{"compound": "ZrO2", "space_group": "Pca21", "system": "(010) surface, 5.1 Å film", "method": "GGA-PBEsol", "ionization potential (IP) [eV]": 7.25}
{"compound": "Sn2S3Se", "system": "germanium substitutional on tin (next to 5 S and 1 Se) in a sheet, sublattice concentration 1/12", "method": "r²SCAN", "ionization potential (IP) [eV]": 6.41}
{"compound": "Sn2GeSe6", "space_group": "P-31m", "system": "two-dimensional structure, 1 monolayer", "method": "LAK", "ionization potential (IP) [eV]": 6.18}
{"compound": "hafnium tin oxide HfSnO4", "space_group": "P-421m", "system": "(100) slab, 7.3 Å thick", "method": "HSE06@PBE", "ionization potential (IP) [eV]": 9.01}
{"compound": "HfO2", "space_group": "P42/nmc", "system": "(100) surface, 19.7 Å film", "method": "GGA-PBEsol", "ionization potential (IP) [eV]": 5.79}
{"compound": "copper indium diselenide (CuInSe2)", "space_group": "R3m", "system": "(11-20) slab, 8.2 Å thick", "method": "GGA-PBEsol", "ionization potential (IP) [eV]": 4.85, "lab value": "CuInSe2 (I-42d): ionisation energy 5.65 eV (single crystal, (011) face, photoelectron spectroscopy)"}
{"compound": "In3GaN4", "space_group": "R3m", "system": "(11-20) surface, 8.6 Å film", "method": "GGA-PBEsol", "ionization potential (IP) [eV]": 5.22}
{"compound": "magnesium zinc oxide MgZnO2", "space_group": "P3m1", "system": "(11-20) slab, 8.2 Å thick", "method": "GGA-PBE", "ionization potential (IP) [eV]": 5.45}
{"compound": "intermetallic Y2CoAgBi2 (11-20)", "space_group": "R3m", "system": "9.3 Å thick", "method": "GGA-PBE", "ionization potential (IP) [eV]": 3.64}
{"compound": "Cd3SSe2", "space_group": "Imm2", "system": "(100) surface, 8.6 Å film", "method": "GGA-PBE", "ionization potential (IP) [eV]": 5.82}
{"compound": "cubic strontium fluoride (110)", "system": "10.2 Å thick", "method": "PBE0@PBE", "ionization potential (IP) [eV]": 8.64, "lab value": "SrF2 (Fm-3m): ionisation energy 10.96 eV (printed as work function, counted from valence band top)"}
{"compound": "NbSeSBr2", "space_group": "P-1", "system": "sheet, 2 layers", "method": "LDA", "ionization potential (IP) [eV]": 5.23}
{"compound": "cotunnite-type strontium hydride (001)", "space_group": "Pnma", "system": "14.4 Å thick", "method": "GGA-PBEsol", "ionization potential (IP) [eV]": 4.19}
{"compound": "CdZn4Te5", "space_group": "I-4m2", "system": "(100) surface, 6.6 Å film", "method": "GGA-PBE", "ionization potential (IP) [eV]": 5.18}
{"compound": "In4NP2As", "space_group": "R3m", "system": "(11-20) surface, 4.1 Å film", "method": "GGA-PBE", "ionization potential (IP) [eV]": 5.35}
{"compound": "cadmium metastannate (CdSnO3)", "space_group": "Pnma", "system": "(001) slab, 5.6 Å thick", "method": "GGA-PBE", "ionization potential (IP) [eV]": 6.25}
{"compound": "In2Ga2PAs3 (11-20)", "space_group": "R3m", "system": "6.1 Å thick", "method": "LDA", "ionization potential (IP) [eV]": 5.23}
{"compound": "MoSTe", "system": "two-dimensional structure", "method": "LDA", "remark": "doubtful", "ionization potential (IP) [eV]": 5.90}
{"compound": "lithium hydroxide (LiOH)", "system": "neutral hydrogen vacancy in a sheet, 24-atom supercell", "method": "GGA-PBE", "remark": "doubtful", "ionization potential (IP) [eV]": 5.35}
{"compound": "rock-salt thallium bromide (001)", "space_group": "Fm-3m", "system": "13.5 Å thick", "method": "PBE0@PBE", "ionization potential (IP) [eV]": 6.44}
{"compound": "orthorhombic BaCl2", "space_group": "Pnma", "system": "(001) surface, 18.7 Å film", "method": "r²SCAN", "ionization potential (IP) [eV]": 6.88}
{"compound": "W2SSe3", "space_group": "P2/m", "system": "two-dimensional structure, 2L", "method": "revPBE", "ionization potential (IP) [eV]": 4.57}
{"compound": "Zr2S2TeSe", "system": "two-dimensional structure", "method": "r²SCAN", "ionization potential (IP) [eV]": 5.59}
{"compound": "CdZnSeTe (11-20)", "space_group": "P3m1", "system": "4.3 Å thick", "method": "LAK", "ionization potential (IP) [eV]": 5.94}
{"compound": "alpha-mercuric iodide", "space_group": "P42/nmc", "system": "two-dimensional structure, 1 monolayer", "method": "r2SCAN+D4", "ionization potential (IP) [eV]": 6.42}
{"compound": "sodium bismuth sulfide (NaBiS2)", "system": "(11-20) slab, film thickness ~8 Å, {110}-oriented with respect to the parent cubic axes", "method": "HSE", "ionization potential (IP) [eV]": 5.23}
{"compound": "aluminum monoselenide (AlSe)", "space_group": "C2/m", "system": "two-dimensional structure, 5L", "method": "r2SCAN+D3(BJ)", "ionization potential (IP) [eV]": 5.08}
{"compound": "Pb2SeTe (11-20)", "space_group": "R-3m", "system": "8.8 Å thick", "method": "BLYP", "ionization potential (IP) [eV]": 4.54}
{"compound": "alpha-titanium nitride bromide", "space_group": "Pmmn", "system": "two-dimensional structure, 2L", "method": "r2SCAN+rVV10", "ionization potential (IP) [eV]": 6.55}
{"compound": "Hg3SeTe2 (11-20)", "space_group": "P3m1", "system": "9.0 Å thick", "method": "PW91", "ionization potential (IP) [eV]": 5.02}
{"compound": "hafnium trisulfide (HfS3)", "space_group": "P21/m", "system": "two-dimensional structure, 1 monolayer", "method": "optB88-vdW", "ionization potential (IP) [eV]": 5.99}
{"compound": "Ta2O5", "space_group": "Cmmm", "system": "(010) surface, 19.5 Å film", "method": "revPBE", "ionization potential (IP) [eV]": 5.45}